Q: What does r2SCAN+rVV10 give for tetragonal BiSn4Ba3 (I4/mcm) (remark: with most of the surface rearranged)?
A: The elongation of the equilibrium morphology is 1, the flatness of the minimum-surface-energy crystal shape is 1.05, the percentage area of the main crystallographic form in the equilibrium habit is 42 %, the formation energy of a 5-nanometer particle is -0.638 eV/atom and the A({001})/A_total from the Wulff construction is 17.1 %.

Task: estimate the HSE06 result for orthorhombic TaBiO4.
Answer: theoretical minimum direct band gap 4.49 eV
In the lab, TaBiO4 (P-1) shows a band gap of 3.06 eV (powder, UV-vis diffuse reflectance).

Task: estimate the r2SCAN result for cubic SrPo (Fm-3m).
Answer: formation energy -1.77 eV/atom

Q: What does r2SCAN give for triclinic Ba7Zn8WC8O24F16 (P1)?
A: The formation energy is -2.40 eV/atom.

Task: estimate the r2SCAN result for monoclinic MnMo3B4 (Pm).
Answer: maximum local magnetic moment 2.91 Bohr magnetons, net magnetization 0.00 T, spin polarization ratio at the Fermi energy (absolute value) 0.00 % and energy advantage of parallel spin alignment over the best alternative arrangement -80 meV per magnetic atom

Q: What does r2SCAN+rVV10 give for a zincblende CdTe(100) slab (F-43m) (remark: may be polar)?
A: The E_surf is 1.30 J m-2.

Task: estimate the r2SCAN result for rhombohedral Al2Zn15Y2 (R-3m).
Answer: magnetic moment per atom 0.00 μB per atom

Q: What does r2SCAN+rVV10 give for a monoclinic Zr2Lu2O7(111) slab (C2/m)?
A: The ionisation energy is 6.37 eV.

Q: What does PBEsol give for a rhombohedral ScYO2(01-12) slab (R-3m)?
A: The work function φ is 2.51 eV.

Q: What does the study of a defect (r2SCAN, against HSE06's band edges) give for the Ar_i defect in monoclinic Al2Ge2O7 (C2/c)?
A: The defect formation enthalpy at mid-gap EF under the growth conditions most favourable to the defect is 3.25 eV and the formation energy of the interstitial with the Fermi level at midgap, referenced to the pure element is 3.25 eV.

Q: What does the study of doping limits (r2SCAN, against HSE06's band edges) give for orthorhombic Zn3Rb2GeP4 (C222)?
A: The n-type doping limit below the conduction band minimum is 0.12 eV and the lowest Fermi level attainable by p-type doping, referenced to the VBM is 0.06 eV.

Task: estimate the r2SCAN result for the (100) surface of ThFe4Al8 (I4/mmm).
Answer: E_surf 1.63 J m-2